{"compound": "Cd8Cu3Ir", "space_group": "No. 221", "method": "PET-OMat-S (machine-learned potential)", "shear modulus (Hill average) [GPa]": 16.12, "Young's modulus (Hill average) [GPa]": 44.64, "elastic constant C11 [GPa]": 87.98, "elastic constant C12 [GPa]": 53.04, "elastic constant C44 [GPa]": 15.27, "Poisson's ratio (Hill average)": 0.385}
{"compound": "Al2As4Ga5P3", "space_group": "No. 160", "method": "PET-OMAD-S (machine-learned potential)", "shear modulus (Hill average) [GPa]": 39.67, "Young's modulus (Hill average) [GPa]": 100.3, "elastic constant C11 [GPa]": 132.3, "elastic constant C12 [GPa]": 45.16, "elastic constant C13 [GPa]": 35.73, "elastic constant C33 [GPa]": 140.1}
{"compound": "Hf6In2Rh", "space_group": "No. 189", "method": "SevenNet-0 (machine-learned potential)", "shear modulus (Hill average) [GPa]": 15.12, "Young's modulus (Hill average) [GPa]": 43.21, "elastic constant C11 [GPa]": 114.2, "elastic constant C12 [GPa]": 95.64, "elastic constant C13 [GPa]": 92.84, "elastic constant C33 [GPa]": 123.2}
{"compound": "Ba3Mn2O5", "space_group": "No. 71", "method": "CHGNet 0.3.0 (machine-learned potential)", "remark": "doubtful: it relaxed to a cell whose proportions differ from the given one's by over 8%", "shear modulus (Hill average) [GPa]": 27.63, "Young's modulus (Hill average) [GPa]": 72.99, "Poisson's ratio (Hill average)": 0.321, "longitudinal speed of sound in a polycrystal [km/s]": 4.337, "transverse speed of sound in a polycrystal [km/s]": 2.227, "elastic Debye temperature [K]": 283.7}
{"compound": "SrSnSb2O8", "space_group": "C2/m", "method": "SevenNet-l3i5 (machine-learned potential)", "shear modulus (Hill average) [GPa]": 23.47, "Young's modulus (Hill average) [GPa]": 57.88, "Poisson's ratio (Hill average)": 0.233, "longitudinal speed of sound in a polycrystal [km/s]": 3.722, "transverse speed of sound in a polycrystal [km/s]": 2.197, "elastic Debye temperature [K]": 285.0}
{"compound": "In2Ga3Al2Sb7", "space_group": "R3m", "method": "PET-OMat-S (machine-learned potential)", "shear modulus (Hill average) [GPa]": 23.07, "Young's modulus (Hill average) [GPa]": 58.30, "elastic constant C11 [GPa]": 74.70, "elastic constant C12 [GPa]": 25.85, "elastic constant C13 [GPa]": 21.13, "elastic constant C33 [GPa]": 84.43}
{"compound": "ordered CaSe0.25Te0.75", "space_group": "No. 65", "method": "LDA", "shear modulus (Hill average) [GPa]": 29.65, "Young's modulus (Hill average) [GPa]": 73.79, "Poisson's ratio (Hill average)": 0.244, "longitudinal speed of sound in a polycrystal [km/s]": 4.402, "transverse speed of sound in a polycrystal [km/s]": 2.560}
{"compound": "Ag2Cl6NaSc", "space_group": "No. 146", "method": "SevenNet-l3i5 (machine-learned potential)", "shear modulus (Hill average) [GPa]": 6.32, "Young's modulus (Hill average) [GPa]": 17.56, "elastic constant C11 [GPa]": 37.98, "elastic constant C12 [GPa]": 23.77, "elastic constant C13 [GPa]": 19.90, "elastic constant C33 [GPa]": 34.10}
{"compound": "AsIn2O8V", "space_group": "No. 82", "method": "CHGNet 0.3.0 (machine-learned potential)", "shear modulus (Hill average) [GPa]": 32.86, "Young's modulus (Hill average) [GPa]": 90.56, "elastic constant C11 [GPa]": 223.8, "elastic constant C12 [GPa]": 124.7, "elastic constant C13 [GPa]": 89.93, "elastic constant C33 [GPa]": 126.6}
{"compound": "Ag3NO4", "space_group": "No. 215", "method": "MACE-MPA-0 (machine-learned potential)", "shear modulus (Hill average) [GPa]": 3.97, "Young's modulus (Hill average) [GPa]": 11.68, "elastic constant C11 [GPa]": 76.77, "elastic constant C12 [GPa]": 61.39, "elastic constant C44 [GPa]": 2.46, "Poisson's ratio (Hill average)": 0.471}
{"compound": "As2Cu2Hf2PbSi", "space_group": "No. 115", "method": "PET-OMat-S (machine-learned potential)", "shear modulus (Hill average) [GPa]": 49.88, "Young's modulus (Hill average) [GPa]": 131.1, "elastic constant C11 [GPa]": 193.5, "elastic constant C12 [GPa]": 87.50, "elastic constant C13 [GPa]": 85.64, "elastic constant C33 [GPa]": 159.9}
{"compound": "In2AlP2As", "space_group": "Cm", "method": "PBEsol", "shear modulus (Hill average) [GPa]": 34.18, "Young's modulus (Hill average) [GPa]": 87.98, "Poisson's ratio (Hill average)": 0.287, "Vickers hardness (empirical estimate) [GPa]": 5.161, "longitudinal speed of sound in a polycrystal [km/s]": 5.063}
{"compound": "PdGe (palladium monogermanide)", "space_group": "No. 63", "system": "on the lattice of PdSb", "method": "PET-MAD-S 1.6 (machine-learned potential)", "shear modulus (Hill average) [GPa]": 23.49, "Young's modulus (Hill average) [GPa]": 59.68, "Poisson's ratio (Hill average)": 0.270, "longitudinal speed of sound in a polycrystal [km/s]": 3.232, "transverse speed of sound in a polycrystal [km/s]": 1.814, "elastic Debye temperature [K]": 218.4, "measured": "unstrained PdGe (orthorhombic MnP-type, Pnma): Debye temperature = 299 K (ceramic, calorimetric, low-temperature specific heat fit below 6 K)"}
{"compound": "MgRu3Ta8", "space_group": "No. 123", "method": "MACE-MPA-0 (machine-learned potential)", "shear modulus (Hill average) [GPa]": 56.73, "Young's modulus (Hill average) [GPa]": 154.4, "elastic constant C11 [GPa]": 261.3, "elastic constant C12 [GPa]": 170.5, "elastic constant C13 [GPa]": 155.4, "elastic constant C33 [GPa]": 205.8}
{"compound": "ClLiO2", "space_group": "No. 63", "method": "rev-vdW-DF2", "shear modulus (Hill average) [GPa]": 13.96, "Young's modulus (Hill average) [GPa]": 36.11, "Poisson's ratio (Hill average)": 0.293}
{"compound": "Ga3IrNb2", "space_group": "No. 166", "method": "PET-OMat-S (machine-learned potential)", "shear modulus (Hill average) [GPa]": 77.86, "Young's modulus (Hill average) [GPa]": 201.4, "elastic constant C11 [GPa]": 239.8, "elastic constant C12 [GPa]": 82.32, "elastic constant C13 [GPa]": 138.7, "elastic constant C33 [GPa]": 300.0}